Task: estimate the Boltzmann equation in PET-MAD, on a structure that the potential relaxed and DFT didn't result for ThSbNSe₂ (P2₁/m, #11) (temperature: 300).
Answer: relative weight of the Wigner coherence term in κ_lat at room temperature (BTE with an ML interatomic potential) 4.62 %, four-phonon scattering fraction for heat-carrying phonons at room temperature (BTE, MLIP) 8.4 %, κ-weighted median phonon MFP (MLIP, BTE, 300 K) 7.9 nm, κL along a at room temperature (MLIP, BTE) 4.34 W/m-K, lattice thermal conductivity along the b axis at room temperature from the Boltzmann transport equation with a machine-learning potential 5.65 W/m-K and c-axis lattice thermal conductivity at room temperature from the Boltzmann transport equation with a machine-learned potential 0.56 W/m-K

Task: estimate the r²SCAN result for the (201) surface of Ni4SiB (P4/nbm) (no spin).
Answer: surface energy γ 2.3 J m-2

Task: estimate the r²SCAN result for Sn₂AsTe (R3̄m, #166).
Answer: magnetic moment per atom 0.0 μB/atom

Q: What does r2SCAN+U give for LiNiO₂ (Pmmn, #59) (remark: without LO-TO splitting)?
A: The highest optical phonon frequency at Γ is 651 cm-1.
As measured, LiNiO2 (R-3m) has a highest zone-centre phonon of 545 cm⁻¹ (powder, Raman scattering).

Task: estimate the r²SCAN result for the AgZn₂AlSe₄ (101) surface (I4̄2m, #121).
Answer: surface energy γ 0.5 J m-2

Task: estimate the r²SCAN result for TlLaSiO4 (P212121).
Answer: cell volume per atom 14 Å³ per atom

Q: What does r²SCAN give for NiPtO₃ (P2₁/c, #14)?
A: The bulk modulus B is 222 GPa.

Q: What does r2SCAN+U give for MnFe₂O₅ (C2/c, #15)?
A: The magnetic moment per atom is 0.0 μB/atom.

Q: What does full matrix elements in PBEsol, on HSE06's bands give for LiNbTcBi (F4̄3m, #216) (carriers: holes)?
A: The mobility of holes computed using the full matrix elements is 250 cm2/V·s.

Task: estimate the Slack's formula on r2SCAN's elastic constants result for BeSiN2 (P-4m2).
Answer: Slack-model lattice thermal conductivity κL at room temperature 175.6 W/m-K

Q: What does r²SCAN give for LiSrPO4 (P31c)?
A: The ΔEf is -2.9 eV per atom.

Q: What does r2SCAN+rVV10 give for LuAg₃Te₃ (P3̄1m, #162)?
A: The ΔEf is -0.6 eV per atom.

Task: estimate the r²SCAN result for Sc4Ti2C5 (C2/m).
Answer: ρ 3.82 g/cc, formation energy with respect to competing phases 66 meV/atom, cohesive energy Ec 6.48 eV per atom and electronic density of states at the Fermi level N(EF) 0.11 per eV per atom

Q: What does anisotropic Eliashberg theory in r2SCAN give for V₃N (P2₁, #4) (spin-orbit: if heavy)?
A: The anisotropic Migdal–Eliashberg critical temperature Tc (r²SCAN, SOC-corrected where applicable) is 0.4 K.

Q: What does r²SCAN give for Ti6CuCd (Pm-3)?
A: The magnetic moment per atom is 0.0 μB/atom.

Q: What does r2SCAN+rVV10 give for Ba₆SrBi₃F₈ (P4/mmm, #123)?
A: The G is 21 GPa and the Young's modulus is 54 GPa.

Q: What does phonons alone in r2SCAN, at 300 K give for DyCuCd (P-62m)?
A: The r2SCAN electron mean free path at room temperature is 7.2 nm.

Q: What does GGA-PBEsol give for Ti₃SiB₄ (P6̄m2, #187)?
A: The ΔEf is -1.0 eV per atom.

Q: What does r²SCAN give for Ba6PtGeBi (P-6)?
A: The cell volume per atom is 40 Å³ per atom.

Task: estimate the r²SCAN result for LiHf3N4 (I4/mmm).
Answer: G 179 GPa and Young's modulus 430 GPa

Q: What does r²SCAN give for CuRe₂O₆ (Immm, #71)?
A: The cell volume per atom is 11 Å³ per atom.

Q: What does Boltzmann equation in the hybrid HSE06 give for ordered In₀.₂₅Al₀.₇₅N (Pmn2₁, #31) (temperature: 300, grain: 20)?
A: The mean phonon thermal conductivity at room temperature from Boltzmann transport with the HSE06 hybrid functional is 79.52 W/m-K, the κL along the lowest-κ direction at room temperature (HSE06, BTE) is 71.49 W/m-K, the lattice thermal conductivity anisotropy ratio κ_max/κ_min at room temperature (BTE, HSE06) is 1.17, the average fractional linewidth Γ/ω at room temperature from the HSE06 phonon BTE is 0.30 %, the off-diagonal share of the lattice thermal conductivity at room temperature in an HSE06 BTE calculation is 0.00 % and the directionally averaged HSE06 κL at room temperature with 20 nm grains is 9.2 W/m-K.

Q: What does HSE give for claudetite (As₂O₃) (P2₁/c, #14)?
A: The theoretical Eg is 5.0 eV.
When it is measured, the band gap is 4.0 eV (monoclinic).

Q: What does Boltzmann equation in PET-OMat, on a structure that the potential relaxed and DFT didn't give for Mg₄NiO₅ (R3̄m, #166) (temperature: 300) (remark: without scattering by spins)?
A: The mean LTC at room temperature (phonon Boltzmann equation, machine-learned force field) is 19.34 W/m-K, the BTE-calculated κ_latt in the direction of easiest heat flow at room temperature (ML interatomic potential) is 22.71 W/m-K, the Boltzmann-transport lattice thermal conductivity κl along the poorest-conducting direction at room temperature from a machine-learned force field is 12.59 W/m-K, the anisotropy factor κ_lat(max)/κ_lat(min) at room temperature from the BTE with MLIP force constants is 1.80, the κL,avg (300 K, isotopically pure, BTE, MLIP) is 20.73 W/m-K and the κL along a at room temperature (MLIP, BTE) is 22.71 W/m-K.